Cd2AgCe [Fm-3m] was studied in SevenNet-0 (machine-learned potential), where its average volume per atom equals 23.7 Å³/atom.
xenotime-type ScPO4 (+2.4% uniaxial strain along [100]) was studied in MACE-MPA-0 (machine-learned potential), where its average volume per atom equals 11.1 Å³/atom. When unstrained ScPO4 (I41/amd) is measured, the volume is 10.43 Å³/atom (diffraction).
Within r²SCAN+rVV10, Cl [Pbca] (at 4 GPa) is found to have an average volume per atom of 21.7 Å³/atom. Experimentally, Cl (Cmce) at ambient pressure has a volume of 28.86 Å³/atom (113 K, diffraction).
SnCo2Zr2 [P4/mbm] was studied in BEEF-vdW, where its average volume per atom equals 17.2 Å³/atom.
Within HSE, PbCu6 [R-3m] is found to have an average volume per atom of 14.1 Å³/atom.
Within PET-OMat-S (machine-learned potential), SnCdS2 [Pmmm] is found to have an average volume per atom of 22.9 Å³/atom.
Within GFN1-xTB (tight binding), Ge5Si2 [R3m] is found to have an average volume per atom of 23.6 Å³/atom.
PbCs2F2I4 [I4/mmm] was studied in r²SCAN, where its average volume per atom equals 41.7 Å³/atom.